Within MACE-MPA-0+D3(BJ) (machine-learned potential), a Co_Li (q = 0) center in cubic LiZrCoGe (F-43m) (32-atom cell, from the pure elements) is found to have an E_form of 1.15 eV.
Within hybrid DFT (HSE06), a (100)-oriented surface of tetragonal SrMg2Zn2 (I4/mmm) (13.3 Å film) is found to have a work function of 3.31 eV.
Within DFT-PBEsol, MnAlB (C2/m) is found to have an E_form of -0.35 eV per atom.
Within optPBE-vdW, monoclinic Fe2P2O7 (C2/m) is found to have a max. atomic spin moment ms of 3.612 Bohr magnetons.
Within MS2, rhombohedral InRhF6 (R-3) is found to have a computed largest energy gap near the Fermi level of 2.488 eV and a computed HOMO-LUMO gap of 2.488 eV.
Within DFT-PBEsol, a (11-20)-oriented surface of rhombohedral BaLa2Pt (R-3m) (6.3 Å film) is found to have a surface energy σ of 0.75 J/m².
Within hybrid DFT (HSE06), a (100) film of SrInN (about 10 Å thick (on the ordered crystal's own axes), with Ag for the outermost In) (remark: doubtful: the run may have ended in a false, metastable or unconverged electronic or spin state) is found to have a computed band gap of 0.00 eV.
monoclinic GaAl2P3 (Cc) was studied in WC (remark: doubtful: it includes the strain energy of another functional's geometry), where its E_form equals -0.53 eV per atom.
Within DFT-PBEsol, rhombohedral Sc2AsTe (R-3m) is found to have a density of states within about 0.2 eV of the Fermi energy of 0.449 states/eV per atom and an avg. Fermi velocity vF of 4.857 10⁵ m/s.
Si substituting for As (site 3 of 6) in GaAl3B2As6 (P3m1) (1 in 24) was studied in hybrid DFT (HSE06) (remark: doubtful), where its net spin magnetization integrated over the cell equals 0.000 Bohr magnetons and its max. atomic spin moment ms equals 0.000 Bohr magnetons.
A Cd_In center (next to 4 As) in monoclinic In5As3S3 (Pm) (1 in 15) was studied in DFT (LDA) (remark: doubtful), where its net spin magnetization integrated over the cell equals 0.000 Bohr magnetons and its max. atomic spin moment ms equals 0.000 Bohr magnetons.
A (10-10)-oriented surface of hexagonal Ca3IrAl3Si2 (P-62m) (11.8 Å film) was studied in PET-OMAD-S (machine-learned potential), where its surface energy σ equals 1.09 J/m².
Within OFR2, a Cl_S center (3-fold site) in rhombohedral LaCr6S8 (R-3) (1 in 16) is found to have a density of states within about 0.4 eV of the Fermi energy of 0.403 states/eV per atom.
Within SOGGA, cubic NaSrAs (F-43m) (remark: doubtful) is found to have a hole conductivity effective mass (directional harmonic mean) of 1.094 m₀.
A (10-11)-oriented surface of hexagonal Mg4Zn3 (P63/m) (7.7 Å film) was studied in DFT (r2SCAN), where its work function equals 3.41 eV.
Within DFT (r2SCAN), a neutral Sc vacancy in ScTi2Co3 (P4/mmm) (24-atom cell, from the pure elements) (remark: doubtful) is found to have an E_form of 3.61 eV.
A (100)-oriented surface of orthorhombic SrAu2SnS4 (I222) (6.5 Å film) was studied in DFT (r2SCAN), where its computed band gap equals 2.51 eV.
Within DFT-PBEsol, a (010)-oriented surface of monoclinic CdPbAsP (Cc) (8.6 Å film) is found to have a CBM depth below vacuum of 4.51 eV.
A (110)-oriented surface of tetragonal IrPt8 (I4/mmm) (5.9 Å film) was studied in r2SCAN+SOC, where its density of states within about 0.2 eV of the Fermi energy equals 1.407 states/eV per atom.
A (010)-oriented surface of orthorhombic Mg2La3Pt2AuIn (Amm2) (13.2 Å film) was studied in DFT (r2SCAN), where its work function equals 2.70 eV.
The (110) surface of Fe4Co3PtNi2 (P4mm) (8.0 Å film) was studied in DFT-PBEsol, where its density of states within about 0.2 eV of the Fermi energy equals 0.818 states/eV per atom, its spin polarization around the Fermi energy equals -56.56 % and its max. atomic spin moment ms equals 2.958 Bohr magnetons.
An As_Al center (next to 3 C) in rhombohedral Al6C3N2 (R-3m) (1 in 18) was studied in r2SCAN+rVV10 (remark: doubtful: the moment doesn't fit the electron count, so bands are partly filled on this k-mesh), where its net spin magnetization integrated over the cell equals 0.708 Bohr magnetons and its max. atomic spin moment ms equals 0.033 Bohr magnetons.
Within hybrid DFT (HSE06), a (110)-oriented surface of tetragonal TaNi2Al3 (P4/mmm) (6.1 Å film) is found to have a work function of 4.61 eV.
monoclinic Pd4Au4Bi (C2/m) was studied in DFT (r2SCAN), where its density of states within about 0.4 eV of the Fermi energy equals 0.371 states/eV per atom.
Within DFT (r2SCAN), an As_Fe center in orthorhombic FeSn2 (Fmmm) (1 in 12) is found to have a density of states within about 0.4 eV of the Fermi energy of 0.486 states/eV per atom, a spin polarization around the Fermi energy of 0.00 %, a net spin magnetization integrated over the cell of 2.556 Bohr magnetons and a max. atomic spin moment ms of 2.712 Bohr magnetons.
A sheet of trigonal Sb2Te3 (P-3m1) (2 layers) was studied in DFT (LDA), where its CBM depth below vacuum equals 4.60 eV.
Within HSE12s, the (100) surface of Bi2Se2Te (Immm) (12.7 Å film) is found to have a computed minimum direct band gap of 1.436 eV. Measurements on bulk Bi2Se2Te (alloy, R-3m) find a band gap of 0.25 eV (ARPES at 10-80 K).
A (110)-oriented surface of orthorhombic BaSrMgAs2 (Cmc21) (13.1 Å film) was studied in DFT-PBEsol, where its ionization potential equals 2.87 eV.
Within r2SCAN+rVV10, a (10-10)-oriented surface of rhombohedral Rb2MnHgCl6 (R-3) (8.4 Å film) (remark: not the ground state; doubtful: it includes the strain energy of another functional's geometry) is found to have a surface energy σ of 0.24 J/m².
Within HSE12s+SOC, a Rh_i (q = 0) center in tetragonal BaRhAl6 (P4/mmm) (32-atom cell) is found to have a density of states within about 0.4 eV of the Fermi energy of 0.336 states/eV per atom.
Within PBEsol+DMFT, purpurite (MnPO4) (remark: not the ground state) is found to have a largest persistent d-electron local moment in the paramagnet of 3.920 Bohr magnetons and a largest unscreened (instantaneous) d-shell local moment of 3.991 Bohr magnetons.
Within hybrid DFT (HSE06), a (010)-oriented surface of monoclinic In4NP2As (Cm) (4.0 Å film) is found to have an ionization potential of 5.93 eV.